Within r²SCAN, GaAl$_{4}$P$_{5}$ (space group No. 82) (+0.5% (110) biaxial strain) is found to have an energy difference ΔE with respect to the unstrained lattice of 0.533 meV atom⁻¹ and a mean in-plane stress σ$_{∥}$ (positive = tensile) of 0.830 GPa.
Within Stillinger-Weber (force field), Hg$_{8}$SSe$_{7}$ (space group No. 156) is found to have a shear modulus (VRH average) of 19.41 GPa, a polycrystalline Young's modulus (Hill) of 51.95 GPa, a C11 of 80.99 GPa, a C12 of 41.91 GPa, a C13 of 37.81 GPa and a C33 of 84.70 GPa.
hexagonal indium(III) nitride (ε_[11$\bar{2}$0] = -2.4%, uniaxial) was studied in GFN1-xTB (tight binding) (remark: without LO-TO splitting), where its top zone-centre optical mode equals 435 cm^-1. Experimentally, InN (F-43m) has a highest zone-centre phonon of 457 cm⁻¹ (film, Raman scattering).
In$_{2}$NP (space group No. 156) (at p = 1 GPa) was studied in r²SCAN (remark: without LO-TO splitting), where its top zone-centre optical mode equals 546 cm^-1.
Within PET-OMAD-S (machine-learned potential), BaAg$_{2}$P$_{2}$ (space group No. 139) (fixed BaCu$_{2}$P$_{2}$ cell) (remark: without LO-TO splitting) is found to have a top zone-centre optical mode of 258 cm^-1.
Within GGA-PBEsol, Zr3Sb (space group Pmmn) (remark: without LO-TO splitting) is found to have a top zone-centre optical mode of 205 cm^-1.
Pb2CdSnTe4 (space group R-3m) was studied in B3LYP, where its calculated energy band gap equals 0.93 eV.
BaSrCu$_{2}$Zn$_{2}$ (space group No. 164) was studied in HSE06 (remark: without LO-TO splitting), where its top zone-centre optical mode equals 132 cm^-1.